Computed values

DFT-r2SCAN run on Ba3Pt7In2 (R-3m, no. 166) finished: reflectance at 450 nm = 51 %, reflectance at 550 nm = 57 %, reflectance at 633 nm = 58 %, reflectance at 650 nm = 58 %
r2SCAN with spin–orbit coupling run on BaPd(IO3)4 (P1, no. 1) finished: r2SCAN-calculated gap including spin-orbit effects = 2.28 eV; vs experiment: band gap = 1.97 eV (UV-vis diffuse reflectance)
r2SCAN+rVV10 run on Nb2VSe6 (P-1) finished: DOS(EF) = 0.24 per eV per atom
DFT-r2SCAN run on Zr3Mn8Al (Cm) (remark: metallic, and in good metals electrons carry most of the heat) finished: Pugh's ratio B/G = 1.13, speed of sound (longitudinal) = 4.92 km s⁻¹, transverse speed of sound = 3.13 km s⁻¹, average sound speed v_avg = 3.45 km s⁻¹, ΘD = 407 K, theoretical minimum κL = 0.98 W m⁻¹ K⁻¹
DFT-r2SCAN run on CeRhSi2 (Cmcm, no. 63) finished: atomic volume = 19 Å^3/atom
DFT-r2SCAN run on YBO3 (Pnma, no. 62) finished: average QTAIM atomic volume of Y = 12.5 Å³, average QTAIM atomic volume of B = 1.5 Å³, average QTAIM atomic volume of O = 15.3 Å³
DFT-r2SCAN run on Ce3ZnS6 (Cmc2_1, no. 36) finished: ⟨q_Bader⟩(Ce) = 1.97 e, ⟨q_Bader⟩(Zn) = 0.95 e, ⟨q_Bader⟩(S) = -1.14 e
DFT-r2SCAN run on CsRb6Au2O (P1, no. 1) finished: E_f = -0.4 eV per atom
DFT-r2SCAN run on Ni7GeSi2 (I4/mmm, no. 139) finished: interband contribution to ε2 at 3 eV = 8.7, interband contribution to ε2 at 5 eV = 7.7
r2SCAN+rVV10 shifted to the HSE06 gap run on Cs4Zr6BBr17 (P-42_1m, no. 113) finished: refractive index perpendicular to the c axis at 589 nm = 2.39, refractive index along the c axis at 589 nm = 2.40
DFT-r2SCAN run on Ca4InSi (C2/c, no. 15) finished: average QTAIM atomic volume of Ca = 18.1 Å³, average QTAIM atomic volume of In = 73.3 Å³, average QTAIM atomic volume of Si = 40.1 Å³
DFT-r2SCAN run on LiCu2BP2O8(OH)2 (P2_12_12_1, no. 19) finished: magnetic moment per atom = 0.0 μ_B/atom
DFT-HSE06 run on Fr2K4Zn2O5 (C2/m, no. 12) finished: calculated Eg (direct) = 2.88 eV, calculated band gap including spin-orbit coupling = 2.86 eV, calculated direct gap Eg,dir with spin-orbit coupling included = 2.88 eV
DFT-r2SCAN run on NiCu6Zn12 (R-3, no. 148) finished: reflectance at 450 nm = 66 %, reflectance at 550 nm = 71 %, reflectance at 633 nm = 71 %, reflectance at 650 nm = 70 %
DFT-r2SCAN run on BaZnPuO5 (C2/c, no. 15) finished: magnetic moment per atom = 0.0 μ_B/atom
DFT-r2SCAN run on Tl2Ba3UO9 (P-3m1, no. 164) finished: calculated Eg (direct) = 1.60 eV, calculated band gap including spin-orbit coupling = 1.37 eV
DFT-r2SCAN run on AuOF (R-3) finished: average QTAIM atomic volume of Au = 19.1 Å³, average QTAIM atomic volume of O = 11.8 Å³, average QTAIM atomic volume of F = 16.5 Å³
r2SCAN+U run on NiMn3O8 (R-3m, no. 166) finished: E_f = -1.5 eV per atom
r2SCAN+rVV10 run on K3Pr2HoTe6 (C2/m, no. 12) finished: electron effective mass = 0.49 m_e
DFT-r2SCAN run on MgRu5Si4 (P4/mmm, no. 123) finished: ⟨q_Bader⟩(Mg) = 1.58 e, ⟨q_Bader⟩(Ru) = -1.00 e, ⟨q_Bader⟩(Si) = 0.85 e
r2SCAN+U run on Cs2NaMnF6 (C2/m, no. 12) finished: pressure coefficient of the band gap dE_g/dP = 20.5 meV/GPa, calculated ∂Eg/∂(ln V) = -0.77 eV, calculated derivative of the smallest direct gap with respect to ln V = -0.77 eV, fractional change in magnetic moment per fractional change in volume = 0.03, bulk modulus = 37.7 GPa
r2SCAN+U run on KCuScF6 (C2, no. 5) finished: per-atom electron population of the occupied K(3p) states = 6.0, mean energy of the filled potassium 3p states measured from the valence band edge = -10.07 eV, per-atom electron population of the occupied Cu(3d) states = 9.1, mean energy of the filled copper 3d states measured from the valence band edge = -2.71 eV, per-atom electron population of the occupied Sc(3d) states = 1.0, mean energy of the filled scandium 3d states measured from the valence band edge = -3.19 eV
DFT-r2SCAN run on ordered Ta0.5Nb2.5Ru (I4/mmm, no. 139) finished: unscreened Drude plasma frequency ħω_p = 5.82 eV, smallest principal value of unscreened ħω_p = 5.59 eV, energy of the lowest plasmon mode = 13.77 eV, −Re(ε)/Im(ε) at a wavelength of 633 nm = 0.23, solar energy absorption of an opaque layer = 31 %, T_lum (film thickness 10 nm) = 11 %
DFT-r2SCAN run on SrAu6In4 (P-6, no. 174) finished: per-atom electron population of the occupied Au(5d) states = 9.7, barycentre of the filled part of the Au 5d band referenced to the Fermi energy = -4.73 eV, per-atom electron population of the occupied In(5s) states = 1.4, barycentre of the filled part of the In 5s band referenced to the Fermi energy = -5.56 eV, per-atom electron population of the occupied In(5p) states = 2.3, barycentre of the filled part of the In 5p band referenced to the Fermi energy = -3.49 eV